Calculated properties

Task: estimate the Stillinger-Weber (force field) result for a (110)-oriented surface of Cd3SeS2 (Cmc21, no. 36) (t_film = 6.3 Å).
Answer: E_surf 0.86 J/m^2

Task: estimate the rev-vdW-DF2 result for Bi substituting for W in WMoTe4 (P-6m2) (under -1.6% of biaxial strain in the (0001) plane, 1 in 4) (remark: doubtful).
Answer: substitution energy E_sub 2.66 eV

Q: What does DFT-PBEsol give for a (001) slab of TiCu (~12 Å thick, outermost Ti replaced by Zr) (remark: doubtful)?
A: The work function Φ is 3.53 eV.

Task: estimate the DFT-r2SCAN result for rocksalt ZnO (Fm-3m, no. 225).
Answer: calculated band gap 1.55 eV
In experiments on ZnO (phase not stated), the band gap is 3.2 eV (probably optical gap).

Q: What does DFT-PBE give for a (010)-oriented surface of InGaAlP3 (Cm, no. 8) (t_film = 8.0 Å)?
A: The IP is 5.47 eV.

Task: estimate the DFT (LDA) result for GaAlNAs (P3m1).
Answer: DOS within ~0.2 eV of EF 0.105 states/eV per atom

Q: What does r²SCAN+rVV10 give for selenium substituting for bromine in a sheet of Sc2F3Br3 (1 in every 12 substituted) (remark: doubtful)?
A: The electron affinity (EA) is 4.97 eV.

Q: What does DFT (LDA) give for CsK2RbI2Br2 (I-4m2, no. 119)?
A: The calculated band gap is 3.45 eV.

Q: What does Stillinger-Weber (force field) give for Cd4HgTe3Se2 (Imm2, no. 44)?
A: The volume is 31.4 Å³ per atom.

Task: estimate the DFT-PBEsol result for a (010)-oriented surface of ordered Hf0.5Ti0.5Ge (P21/m, no. 11) (t_film = 5.7 Å).
Answer: work function Φ 3.95 eV

Q: What does rev-vdW-DF2 give for a 2D sheet of 1T-HfS2 (P-3m1, no. 164) (N = 3 layers)?
A: The directionally averaged hole effective mass (harmonic mean) is 0.261 m₀.

Q: What does DFT-PBEsol give for a (11-20)-oriented surface of BeGeAs2 (P3m1, no. 156) (t_film = 7.6 Å)?
A: The electron affinity (EA) is 4.56 eV.

Q: What does r²SCAN+rVV10 give for CdCl2-type NiI2?
A: The highest spin magnetic moment among all atomic sites is 1.374 Bohr magnetons.
Experiment gives it an ordered moment of 1.6 μB (for Ni, 4.2 K, neutron diffraction).

Q: What does SevenNet-l3i5 (machine-learned potential) give for ordered Cd0.5Zn0.5O (P3m1, no. 156)?
A: The bulk modulus B is 110 GPa.

Task: estimate the DFT-PBEsol result for a (11-20)-oriented surface of InBP2 (P3m1, no. 156) (t_film = 7.2 Å).
Answer: electron affinity (EA) 4.31 eV

Task: estimate the DFT-r2SCAN result for Ge2NBr (Pmn21, no. 31).
Answer: me* 0.47 m₀